First-principles data

PBE predicts that As2Pd2Sr [I4/mmm] has a ρ_calc of 7.313 g/cm³, an average nearest-neighbor distance ⟨dNN⟩ of 2.735 Å, a unit cell dimension a of 4.440 Å, a cell parameter along the c axis of 10.37 Å and a ⟨dNN⟩ (Sr site, 16-fold coordination) of 3.406 Å. Experiment gives it a = 4.376, c = 10.167 Å (ThCr2Si2-type, collapsed tetragonal, powder XRD).

PBE gives ordered Ta0.5Nb0.5C [P-6m2] (+3% uniaxial deformation along [11-20], cell otherwise fixed) an average nearest-neighbor distance ⟨dNN⟩ of 2.173 Å, a shortest Nb nearest-neighbour distance of 2.174 Å and a maximum distance from Nb to its first-shell neighbors of 2.216 Å.

LDA gives rock-salt TiN [Fm-3m] a density of states within about 0.2 eV of the Fermi energy of 0.384 states/eV per atom, a Fermi velocity averaged over the Fermi surface of 7.557 10⁵ m/s, a Hill shear modulus of 213.7 GPa, a Young's modulus (Voigt–Reuss–Hill average) of 525.9 GPa, a single-crystal elastic constant C11 of 694.0 GPa and a single-crystal elastic constant C12 of 141.1 GPa. Experimentally, it has a shear modulus of 192 GPa (cubic), a Young's modulus of 340 GPa, a C11 of 625 GPa (cubic) and a C12 of 165 GPa (cubic).

LDA gives BeGeP4SnZn [I-4] (+0.75% shear deformation between [001] and [110]) a CBM effective mass of 0.42 m₀.

PBEsol+D3 predicts that Cl6PbZn [R-3] (remark: doubtful) has a directional harmonic mean hole mass ⟨1/mh*⟩⁻¹ of 0.804 m₀.

PET-OMAD-S (machine-learned potential) predicts that BeCd2S2Se [P3m1] has an atomic volume of 22.1 Å3/atom.

PBE gives Cd3Pt3SbSn [Pm] (under biaxial strain of +2% in the (100) plane, other dimensions fixed) an average nearest-neighbor distance ⟨dNN⟩ of 2.744 Å, a shortest Sn nearest-neighbour distance of 2.649 Å and a maximum distance from Sn to its first-shell neighbors of 2.819 Å.

PBE gives AlGaLi2O4 [C222_1] a directional harmonic mean hole mass ⟨1/mh*⟩⁻¹ of 2.801 m₀.

PBE+D3(BJ) gives Zr4S3Se4Te [Cm] an atomic volume of 24.0 Å3/atom.

LDA gives vacancy-ordered double perovskite Br6Rb2Se an atomic volume of 29.9 Å3/atom.

PET-MAD-S 1.6 (machine-learned potential) predicts that TaHfW2N4 [Pmm2] (Pmm2 order with 44% unlike pairs) has an atomic volume of 10.6 Å3/atom.

PBE predicts that AlSb (uniaxially strained by -3% along [111]) (remark: without LO-TO splitting) has a maximum zone-center phonon frequency (no LO-TO splitting) of 315 1/cm. In experiments on unstrained AlSb (F-43m), the highest zone-centre phonon is 319 cm⁻¹ (infrared reststrahlen reflectivity).

PBE+rVV10L gives Mo2Si8TaW [Cmm2] (at 6 GPa) an atomic volume of 13.4 Å3/atom.

r2SCAN gives AgIn [Pm-3m] a density of states within about 0.2 eV of the Fermi energy of 0.374 states/eV per atom, a Fermi velocity averaged over the Fermi surface of 12.46 10⁵ m/s and a total energy with respect to the P4/mmm structure of 37.42 meV atom⁻¹.

r2SCAN gives ordered Zr0.5Ti0.5O2 [Pmn2_1] (+2.25% shear deformation between [100] and [010]) a CBM effective mass of 1.01 m₀.

PBEsol predicts that GeMgN2 [R3m] has a Hill shear modulus of 70.08 GPa, a Young's modulus (Voigt–Reuss–Hill average) of 180.1 GPa, a single-crystal elastic constant C11 of 261.1 GPa, a single-crystal elastic constant C12 of 94.09 GPa and a single-crystal elastic constant C13 of 59.95 GPa.

r2SCAN gives HgMnSSe [R3m] (fixed CdMnSSe cell) a net magnetization of 0.00 Bohr magnetons per atom.

PBEsol gives face-centered cubic Zr an atomic volume of 22.3 Å3/atom. Experiment gives Zr (Im-3m) a volume of 23.72 Å³/atom (diffraction).

r²SCAN+D3(BJ) gives S3SeSnZr [P3m1] ((0001) biaxial strain, ε = +0.75%) a unit cell dimension a of 3.723 Å, a cell parameter along the c axis of 11.96 Å, a ρ_calc of 4.454 g/cm³, an average nearest-neighbor distance ⟨dNN⟩ of 2.595 Å, a shortest Sn nearest-neighbour distance of 2.586 Å and a maximum distance from Sn to its first-shell neighbors of 2.587 Å.

PET-MAD-S 1.6 (machine-learned potential) predicts that ordered HgS0.75Te0.25 [P3m1] has a lowest optical phonon frequency at Γ (imaginary shown as negative) of 19.31 1/cm.

LDA gives Cu2SnO4 [Fd-3m] a theoretical electronic band gap of 0.00 eV.

LDA predicts that ordered SrSe0.25S0.75 [Pm-3m] has a theoretical smallest direct gap of 2.162 eV.

SCAN gives Ge2Si3Sn [P3m1] a density of states within about 0.2 eV of the Fermi energy of 0.046 states/eV per atom.

r2SCAN gives marcasite-type RuAs2 [Pnnm] (+2% biaxial strain in the (001) plane) an atomic volume of 17.4 Å3/atom. In the lab, unstrained RuAs2 (Pnnm) shows a volume of 16.61 Å³/atom (diffraction).

RPBE predicts that HfNbO4 [I4_1/amd] (remark: doubtful) has a density of states within about 0.4 eV of the Fermi energy of 0.622 states/eV per atom.

r2SCAN gives TaNb2P3 [Cm] a ⟨dNN⟩ (P site, 6-fold coordination) of 2.539 Å.

SevenNet-0 (machine-learned potential) gives Al2InO6Sc [P-3m1] an atomic volume of 10.9 Å3/atom.

PBE predicts that HfZr7N8 [I4/mmm] (+1% uniaxial strain along [100]) has a cell parameter along the c axis of 18.33 Å, a ρ_calc of 7.935 g/cm³, an average nearest-neighbor distance ⟨dNN⟩ of 2.283 Å, a shortest Zr nearest-neighbour distance of 2.285 Å, a maximum distance from Zr to its first-shell neighbors of 2.318 Å and an average transverse strain of -0.147 %.

GLLB-SC gives AsP3Sn2Zn2 [C2] ((010) biaxial strain, ε = -1%) a directional harmonic mean hole mass ⟨1/mh*⟩⁻¹ of 0.169 m₀.

PBE gives NiAs-type SbTi a density of states within about 0.2 eV of the Fermi energy of 0.930 states/eV per atom.

PBE predicts that a 2D slab of HfTe4W (biaxially strained in plane by +0.5%) has an energy difference ΔE with respect to the unstrained lattice of 0.511 meV atom⁻¹ and an average in-plane stress (tensile positive) of 0.435 N/m.

LDA+U predicts that CrKO2 [C2/m] has a largest on-site spin moment of 2.912 μB.